{"compound": "RuCrW2N4", "space_group": "No. 156", "method": "PBEsol", "DOS within ~0.2 eV of E_F [states/eV per atom]": 0.574}
{"compound": "Ge2Bi2Te5", "system": "sheet", "method": "PBEsol", "electron effective mass m* [m0]": 0.10}
{"compound": "HfZrTa2NbC5", "space_group": "Imm2", "system": "-1.5% biaxial strain in the (001) plane", "method": "PET-OMAD-S (machine-learned potential)", "strain energy [meV per atom]": 8.799, "half-trace of the in-plane stress tensor (compression negative) [GPa]": -8.383}
{"compound": "L12 PtNi3", "space_group": "Pm-3m", "system": "+1.5% uniaxial strain along [110]", "method": "PET-OMat-S (machine-learned potential)", "strain energy [meV per atom]": 1.933, "longitudinal stress in uniaxial tension (+) or compression (−) [GPa]": 3.300}
{"compound": "ZrAu3NaTe4", "space_group": "No. 111", "system": "-1.2% biaxial strain in the (100) plane", "method": "LDA", "directionally averaged hole effective mass (harmonic mean) [m0]": 0.576}
{"compound": "Al3Ru4Nb", "space_group": "No. 123", "method": "AM05", "atomic volume [Å^3/atom]": 13.8}
{"compound": "Ge2TeSe6", "space_group": "No. 162", "method": "r²SCAN+D3(BJ)", "calculated E_gap [eV]": 0.00}
{"compound": "TaVSiC3", "space_group": "No. 156", "method": "r2SCAN", "a-axis length [angstrom]": 3.190, "cell length c [angstrom]": 8.153, "density [g/cc]": 6.839, "mean NN distance [angstrom]": 1.945, "min. Si–1NN distance [angstrom]": 1.916, "longest Si–neighbour distance in the first coordination sphere [angstrom]": 1.928}
{"compound": "V7NbB8", "space_group": "No. 5", "system": "+1% biaxial strain in the (001) plane", "method": "HSE06", "calculated E_gap [eV]": 0.00}
{"compound": "Ru4YSi6", "space_group": "No. 121", "system": "-4.5% uniaxial strain along [110]", "method": "WC", "DOS within ~0.4 eV of E_F [states/eV per atom]": 0.362}
{"compound": "Pd5Co2Sn", "space_group": "I4/mmm", "method": "PBEsol", "formation energy [eV/atom]": -0.19}
{"compound": "RuLaGe", "space_group": "No. 129", "method": "AM05", "DOS within ~0.2 eV of E_F [states/eV per atom]": 0.778}
{"compound": "D019 Ir3W", "space_group": "No. 194", "system": "+1.6% biaxial strain in the (11-20) plane, other dimensions held", "method": "PBEsol", "DOS within ~0.2 eV of E_F [states/eV per atom]": 0.555, "strain energy [meV per atom]": 20.51, "half-trace of the in-plane stress tensor (compression negative) [GPa]": 13.83}
{"compound": "AuLiSe", "space_group": "No. 63", "method": "PBEsol", "directionally averaged hole effective mass (harmonic mean) [m0]": 0.352}
{"compound": "SiO2", "space_group": "No. 14", "method": "TASK", "directionally averaged hole effective mass (harmonic mean) [m0]": 3.246}
{"compound": "MnSrTeO6", "space_group": "No. 149", "method": "PBEsol", "Debye temperature derived from elastic moduli [K]": 442.7}
{"compound": "W", "system": "-1% uniaxial strain along [110]", "experiment": "unstrained W (Im-3m): band gap = 0 eV (a metal, no gap)", "method": "r2SCAN", "calculated E_gap [eV]": 0.00}
{"compound": "AgNCO", "space_group": "No. 11", "experiment": "formation enthalpy = -23.1 kcal/mol (calorimetry)", "method": "r²SCAN+D3(BJ)", "formation energy [eV/atom]": -0.31}
{"compound": "HgV", "space_group": "No. 221", "method": "r2SCAN", "remark": "not the ground state", "DOS within ~0.2 eV of E_F [states/eV per atom]": 1.598, "mean carrier speed at the Fermi energy [10⁵ m/s]": 2.803, "near-E_F spin polarization [%]": 72.39, "maximum local spin moment [μB]": 2.367}
{"compound": "InBiSe2Te", "space_group": "No. 166", "method": "mBEEF", "directionally averaged hole effective mass (harmonic mean) [m0]": 1.114}
{"compound": "Sn3P4", "space_group": "No. 215", "system": "+1.6% biaxial strain in the (111) plane", "method": "PET-OMAD-S+D3(BJ) (machine-learned potential)", "atomic volume [Å^3/atom]": 23.8}
{"compound": "Cs2ScAgH6", "space_group": "Fm-3m", "method": "r²SCAN+rVV10", "remark": "doubtful", "directionally averaged hole effective mass (harmonic mean) [m0]": 1.172}
{"compound": "WRbCsO4", "space_group": "No. 82", "method": "r2SCAN", "electron effective mass m* [m0]": 0.65}
{"compound": "Na2PbMnP2O8", "space_group": "P-3m1", "method": "PBEsol", "remark": "doubtful", "electron effective mass m* [m0]": 1.12}
{"compound": "Al2Ga4As3Sb3", "space_group": "No. 156", "method": "MACE-MPA-0 (machine-learned potential)", "remark": "without LO-TO splitting", "highest phonon wavenumber at q = 0 (without LO–TO splitting) [cm-1]": 303}
{"compound": "Sn2C7Si", "space_group": "Cm", "method": "PET-OMAD-S (machine-learned potential)", "Hill shear modulus [GPa]": 123.7, "modulus of elasticity (Hill average) [GPa]": 306.1, "VRH Poisson's ratio": 0.238, "v_L (polycrystal) [km s⁻¹]": 7.940, "polycrystalline transverse sound velocity [km s⁻¹]": 4.656, "Debye temperature derived from elastic moduli [K]": 709.1}
{"compound": "CuGeSe2", "space_group": "R-3m", "method": "PET-OMAD-S (machine-learned potential)", "lowest q = 0 optical phonon frequency ν_opt (minus sign if imaginary) [cm-1]": -37.92}
{"compound": "ZnPd3Mg4", "space_group": "No. 166", "method": "PET-OMat-S (machine-learned potential)", "B_0 [GPa]": 81}
{"compound": "Hg2MgPb3Te6", "space_group": "No. 65", "method": "PBEsol", "DOS within ~0.4 eV of E_F [states/eV per atom]": 0.288}
{"compound": "HfSiO4", "space_group": "No. 141", "system": "+1% uniaxial strain along [001], other dimensions held", "method": "MACE-MPA-0 (machine-learned potential)", "strain energy [meV per atom]": 1.662, "longitudinal stress in uniaxial tension (+) or compression (−) [GPa]": 4.781}
{"compound": "AuAgBaSiTe3Se", "space_group": "No. 1", "method": "r2SCAN", "formation energy [eV/atom]": -0.70}
{"compound": "NbAs2", "space_group": "No. 12", "system": "-1.2% biaxial strain in the (001) plane", "method": "BEEF-vdW", "strain energy [meV per atom]": 4.830, "half-trace of the in-plane stress tensor (compression negative) [GPa]": -3.394}